DFT results

We ran PET-OMat-S (machine-learned potential) on sodium chromium molybdenum sulfide (NaCrMoS4) (No. 10) and found that its cell volume per atom is 20.3 Å3/atom.

We ran PBE on MnFe2Pd2Ni7 (Pmm2) (+1.6% uniaxial strain along [010]) and found that its distance from iron to the furthest atom in its first coordination sphere is 2.629 Å and its average strain perpendicular to the loading direction is -0.549 %.

When spinel MgRh2O4 (No. 227) (under biaxial strain of +2% in the (111) plane) is calculated with MACE-MPA-0 (machine-learned potential), the cell volume per atom is 11.8 Å3/atom. As measured, unstrained MgRh2O4 (Fd-3m) has a volume of 11.08 Å³/atom (diffraction).

We ran PBEsol on Mg2Cd2SeTe3 (No. 42) and found that its hole eff. mass (directional harmonic avg.) is 0.298 m_0, its G_VRH is 13.19 GPa, its modulus of elasticity (Hill average) is 35.74 GPa, its Hill-averaged Poisson ratio is 0.355 and its isotropic aggregate V_P is 3.511 km s⁻¹.

When ordered Hf0.5Zr0.5Se2 (No. 12) (under biaxial strain of +0.5% in the (100) plane) is calculated with PET-OMat-S+D3(BJ) (machine-learned potential), the min. optical phonon freq. at Γ (imag. as negative) is 62.05 cm⁻¹.

When LaCeH6 (R-3m) is calculated with LDA, the average DOS within approximately ±0.2 eV of the Fermi level is 0.944 states/eV per atom, the degree of spin polarisation around E_F is 98.54 % and the max. atomic spin moment m_s is 0.932 Bohr magnetons.

We ran HSE06 on GeSiN2O (Cm) and found that its calculated direct band gap is 4.878 eV.

We ran SevenNet-l3i5 (machine-learned potential) on the Mn-Fe-Pt-Ni compound MnFePtNi (No. 47) ((010) in-plane biaxial strain of +2.4%, no out-of-plane cell relaxation) and found that its E_strained − E_unstrained is 16.58 meV/atom and its mean in-plane stress σ_∥ (positive = tensile) is 7.928 GPa.